DFT results

Mn₄Co₄Si₃Ge (space group Pm) was studied in PBE, where its E_f equals -0.38 eV/atom.

Within SevenNet-0 (machine-learned potential), Tl2CsScF6 (space group I4/m) is found to have an average volume per atom of 21.6 A^3/atom.

Within PBE, Nb₄AlN₅ (space group C2/m) is found to have a calculated VBM–CBM gap of 0.00 eV.

FeSi-type ruthenium monosilicide (+0.75% (110) biaxial strain) was studied in PBE0@PBE (remark: doubtful: the step to a band edge, which was taken from another method's bands, may not hold here), where its calculated VBM–CBM gap equals 0.82 eV. As measured, unstrained RuSi (P213) has a band gap of 0.26 eV (electrical transport).

ScGe2SbSe5 (space group P3m1) (-1.5% biaxial strain in the (0001) plane) was studied in rev-vdW-DF2, where its average volume per atom equals 23.7 A^3/atom.

LiScAlNbO6 (space group Pm) was studied in PBEsol, where its E_f equals -2.93 eV/atom.

Within PBE+U, CaCr₃Co₄O₁₂ (space group Im3̄) is found to have an a-axis length of 7.338 angstrom.

Within vdW-DF-C09, CoPt₂NiGe₄ (space group Pm) is found to have an average volume per atom of 14.8 A^3/atom.

Within PBE, 2H-AuAlO₂ is found to have a calculated VBM–CBM gap of 0.75 eV.

Within PBE, BiPd (space group Cmc2₁) (+1.5% [100] uniaxial strain, lateral dimensions fixed) is found to have an electronic DOS in a window of about ±0.4 eV centered on the Fermi energy of 0.476 states/eV per atom, an E_strain of 1.661 meV/atom and a uniaxial tensile stress (negative in compression) of 1.611 GPa.

Be2C (space group Fm-3m) was studied in HSE06, where its calculated VBM–CBM gap equals 1.91 eV.

LaFeGe (space group P6̄2m) was studied in PBEsol, where its calculated VBM–CBM gap equals 0.00 eV.

An isolated sheet of BaSnSe₂Te was studied in PET-OMat-S (machine-learned potential) (remark: doubtful: it includes the strain energy of another functional's geometry), where its E_f equals -0.59 eV/atom.

hcp iron (+1.5% (101̄0) biaxial strain) was studied in SevenNet-0 (machine-learned potential), where its E_strain equals 2.283 meV/atom and its ⟨σ∥⟩ (tension positive) equals 1.901 GPa.

Cu₂AgF₃ (space group P3̄m1) was studied in PBEsol, where its volumetric mass density equals 6.766 g/cm³, its average nearest-neighbour interatomic distance equals 2.222 angstrom, its a-axis length equals 2.929 angstrom, its lattice parameter c equals 9.643 angstrom and its mean Cu-site bond distance (CN = 6) equals 2.177 angstrom.

Li₃Ge (space group Fm3̄m) was studied in PBEsol (remark: doubtful), where its a-axis length equals 6.159 angstrom and its average nearest-neighbour interatomic distance equals 2.667 angstrom.